{"formula": "Au4In4Te3Se5", "sg": "P1", "xc": "hybrid DFT (HSE06)", "mean distance from Se to its 3 nearest neighbours [Å]": 2.582}
{"formula": "WTi3Mo2C6", "sg": "#12", "case": "(100) surface plane, 13.7 Å thick film", "xc": "hybrid DFT (HSE06)", "work function [eV]": 3.99}
{"formula": "BiAlO3", "sg": "#62", "xc": "DFT (r2SCAN)", "volume [Å³/atom]": 10.8}
{"formula": "Sc2Pt3CuSi4", "sg": "#115", "case": "neutral platinum-site vacancy (V_Pt) (12-fold site), pure-element reservoirs, 40-atom supercell", "xc": "OFR2", "remark": "doubtful: it includes the strain energy of another functional's geometry", "defect formation energy [eV]": 2.55}
{"formula": "Sc4Si3Ge", "sg": "Cm", "xc": "DFT (PBEsol)", "volume [Å³/atom]": 17.9}
{"formula": "CuSiF6 (cupric hexafluorosilicate)", "sg": "#2", "case": "neutral interstitial fluorine (F_i), pure-element reservoirs, 32-atom supercell", "xc": "DFT (PBEsol)", "defect formation energy [eV]": 1.27}
{"formula": "PtMn", "sg": "#123", "case": "vanadium at the platinum position, 1/16 substitution", "xc": "mBEEF", "remark": "doubtful: it includes the strain energy of another functional's geometry", "substitution energy [eV]": 1.83}
{"formula": "KCuCl2", "sg": "R-3m", "case": "(10-10) surface, 9.8 Å film", "xc": "hybrid DFT (HSE06)", "theoretical band gap [eV]": 2.46}
{"formula": "Co2Pt2Cu", "sg": "#44", "xc": "DFT (PBEsol)", "bulk modulus [GPa]": 236}
{"formula": "MgPt2Al", "sg": "P4/mmm", "case": "(110) surface, 4.1 Å film", "xc": "optB88-vdW", "density of states within about 0.2 eV of the Fermi level [states/eV per atom]": 0.422}
{"formula": "ZrIBr2", "sg": "Amm2", "case": "Te substituting for I, 1 in 8", "xc": "DFT (LDA)", "remark": "doubtful: it includes the strain energy of another functional's geometry", "substitution energy [eV]": 0.51}
{"formula": "LaScPd2Ga2", "sg": "#164", "case": "(10-10) surface plane, 15.4 Å thick film", "xc": "BLYP", "remark": "doubtful: it includes the strain energy of another functional's geometry", "surface energy [J/m2]": 0.99}
{"formula": "AlBPSb", "sg": "P3m1", "xc": "DFT (r2SCAN)", "elastic constant C44 [GPa]": 46.88, "Poisson's ratio (Hill average)": 0.218, "longitudinal speed of sound in a polycrystal [km/s]": 6.631, "transverse speed of sound in a polycrystal [km/s]": 3.980, "elastic Debye temperature [K]": 486.7}
{"formula": "La6Ag2Zn", "sg": "#164", "xc": "SG4", "remark": "doubtful: it includes the strain energy of another functional's geometry", "energy of formation [eV/atom]": -0.09}
{"formula": "La2Pt3AgSn4", "sg": "#115", "case": "neutral platinum-site vacancy (V_Pt) (5-fold site), pure-element reservoirs, 30-atom supercell", "xc": "PET-OMAD-S (machine-learned potential)", "defect formation energy [eV]": 1.41}
{"formula": "chalcopyrite ZnSiP2", "sg": "I-42d", "case": "Sn substituting for Si, 1 in 8", "lab value": "ZnSiP2 (chalcopyrite, I-42d): band gap = 2.1 eV (earlier experiments on single crystals)", "xc": "DSH", "theoretical widest gap near the Fermi level [eV]": 2.028, "theoretical gap between filled and empty levels [eV]": 2.028}
{"formula": "Au4GeSb3", "sg": "#221", "case": "neutral germanium-on-gold antisite defect (Ge_Au) (next to 6 Sb), cell size N_atoms = 32", "xc": "AM05", "remark": "doubtful", "density of states within about 0.4 eV of the Fermi level [states/eV per atom]": 0.475}
{"formula": "YRh2Zn2", "sg": "#127", "case": "(100) surface plane, 7.2 Å thick film", "xc": "rev-vdW-DF2", "density of states within about 0.2 eV of the Fermi level [states/eV per atom]": 0.506}
{"formula": "Sc3MnAl3Si2", "sg": "P31m", "case": "Sb substituting for Si, 1 in 6", "xc": "DFT (PBEsol)", "remark": "not the ground state", "substitution energy [eV]": 0.51}
{"formula": "CaAuInGa", "sg": "Cmc21", "case": "(110) surface, 12.5 Å film", "xc": "DFT (LDA)", "remark": "doubtful: it includes the strain energy of another functional's geometry", "surface energy [J/m2]": 1.21}
{"formula": "AlCl3", "sg": "R-3", "xc": "HSE03", "theoretical band gap [eV]": 6.60}
{"formula": "cubic dimagnesium germanide", "case": "beryllium at the magnesium position (Be_Mg), 1/32 substitution", "xc": "PBEsol+D3(BJ)", "theoretical gap between filled and empty levels [eV]": 0.030}
{"formula": "Rh3Ni4", "case": "(001) film, about 12 Å thick ({100} on the underlying cubic axes), with Ru for the outermost Rh", "xc": "DFT (r2SCAN)", "net moment [μB/atom]": 0.78}
{"formula": "KAgReBrCl5", "sg": "#1", "xc": "MACE-MPA-0 (machine-learned potential)", "energy of formation [eV/atom]": -0.99}
{"formula": "Mg2CdS2Te", "sg": "Cm", "xc": "DFT (r2SCAN)", "lattice constant a [Å]": 6.768, "lattice constant b [Å]": 3.907, "lattice constant c [Å]": 9.622, "density [g/cm³]": 4.605, "mean distance to the nearest neighbour [Å]": 2.713, "mean distance from Cd to its 6 nearest neighbours [Å]": 2.858}
{"formula": "Mn3Ir2Pt10Ga", "sg": "#25", "case": "close dopant pair", "xc": "HSEsol", "remark": "doubtful: it includes the strain energy of another functional's geometry", "interaction energy of the pair (negative for attraction) [eV]": -0.088}
{"formula": "SrMg4AgZn2", "sg": "R-3m", "case": "neutral Zn interstitial, 32-atom cell", "xc": "BLYP", "density of states within about 0.4 eV of the Fermi level [states/eV per atom]": 0.425}
{"formula": "VMoMn2Co12", "sg": "#44", "xc": "DFT (PBEsol)", "remark": "doubtful: the cells may be in different spin or electronic states, so their differences needn't come from the stated change", "energy of mixing from VMnCo6 and MoMnCo6 in the P-6m2 structure [meV/atom]": -2.094}
{"formula": "Y2SSeH2", "sg": "#164", "case": "neutral sulfur-site vacancy (V_S), cell size N_atoms = 24", "xc": "DD-r2SCANH", "theoretical gap between filled and empty levels [eV]": 1.570}
{"formula": "Nb5Mo4Co", "sg": "#123", "xc": "PET-OMat-S (machine-learned potential)", "elastic constant C44 [GPa]": 41.66, "Poisson's ratio (Hill average)": 0.370, "longitudinal speed of sound in a polycrystal [km/s]": 5.558, "transverse speed of sound in a polycrystal [km/s]": 2.525, "elastic Debye temperature [K]": 333.0}
{"formula": "TiNiAl2", "case": "(001)-cut slab, ca. 12 Å thick, in the ordered crystal's own setting, outermost Al sites occupied by Cu", "xc": "hybrid DFT (HSE06)", "work function [eV]": 4.37}
{"formula": "Ti4FeNi", "sg": "#65", "xc": "DFT (PBEsol)", "lowest optical phonon at the zone centre (negative if imaginary) [cm⁻¹]": 154.9}